Task: estimate the r2SCAN result for tetragonal CaPtN (P4_2/mmc).
Answer: electron-phonon resistivity at 300 K 4.8 μΩ-cm

Q: What does PBEsol give for tetragonal NaGa2Al2 (I4/mmm)?
A: The electron-phonon resistivity at 300 K is 9.9 μΩ-cm.

Q: What does r2SCAN give for ThCr2Si2-type BaRu2As2 (I4/mmm)?
A: The electron-phonon resistivity at 300 K is 28.5 μΩ-cm.
Experiment gives it a resistivity of 170 μΩ cm (polycrystal, 310 K, DC four-probe).

Task: estimate the r2SCAN result for tetragonal KIn4 (I4/mmm).
Answer: electron-phonon resistivity at 300 K 19.8 μΩ-cm

Q: What does PBEsol give for hexagonal ZrNbTlC (P-6m2)?
A: The electron-phonon resistivity at 300 K is 35.8 μΩ-cm.

Task: estimate the r2SCAN result for hexagonal Zr6NiTe2 (P-62m).
Answer: electron-phonon resistivity at 300 K 44.4 μΩ-cm

Q: What does r2SCAN give for tetragonal LiPd5Se (P4/mmm)?
A: The electron-phonon resistivity at 300 K is 15.6 μΩ-cm.

Q: What does r2SCAN give for tetragonal Zr2GaSb3 (P-4m2)?
A: The electron-phonon resistivity at 300 K is 30.6 μΩ-cm.

Task: estimate the r2SCAN result for orthorhombic Ca2Pd2Al (Immm).
Answer: electron-phonon resistivity at 300 K 13.0 μΩ-cm

Task: estimate the r2SCAN result for trigonal ordered K2.5Li2.5Sb (P-3m1).
Answer: electron-phonon resistivity at 300 K 12.4 μΩ-cm

Q: What does PBEsol give for Mo2GaAlB2 (Amm2)?
A: The electron-phonon resistivity at 300 K is 23.3 μΩ-cm.

Task: estimate the PBEsol result for Pd5SnSi (P4/mmm).
Answer: electron-phonon resistivity at 300 K 12.4 μΩ-cm

Task: estimate the r2SCAN result for zirconium tin carbide MAX phase.
Answer: electron-phonon resistivity at 300 K 17.1 μΩ-cm

Task: estimate the r2SCAN result for tetragonal PbTh2ON (I-4m2).
Answer: electron-phonon resistivity at 300 K 42.8 μΩ-cm

Q: What does PBEsol give for rhombohedral germanium triphosphide (R-3m)?
A: The electron-phonon resistivity at 300 K is 23.9 μΩ-cm.

Task: estimate the PBEsol result for trigonal Pt2CuAg (P-3m1).
Answer: electron-phonon resistivity at 300 K 4.4 μΩ-cm

Task: estimate the PBEsol result for cubic Ru4CuGa3 (Im-3m).
Answer: electron-phonon resistivity at 300 K 13.8 μΩ-cm

Q: What does r2SCAN give for tetragonal ThCo2B2 (I4/mmm)?
A: The electron-phonon resistivity at 300 K is 13.1 μΩ-cm.

Q: What does PBEsol give for rhombohedral Ni3CdInS2 (R-3m)?
A: The electron-phonon resistivity at 300 K is 18.2 μΩ-cm.

Task: estimate the r2SCAN result for rhombohedral Na5CaO2 (R-3m).
Answer: electron-phonon resistivity at 300 K 8.3 μΩ-cm

Task: estimate the PBEsol result for orthorhombic SrNiPt2Al2 (Cmmm).
Answer: electron-phonon resistivity at 300 K 9.4 μΩ-cm

Q: What does r2SCAN give for hexagonal Ba2Au4H (P-6m2)?
A: The electron-phonon resistivity at 300 K is 33.9 μΩ-cm.

Task: estimate the r2SCAN result for LiZr3N4 (Pm-3m).
Answer: electron-phonon resistivity at 300 K 20.8 μΩ-cm

Task: estimate the PBEsol result for Ni2AlSi (Fm-3m).
Answer: electron-phonon resistivity at 300 K 10.6 μΩ-cm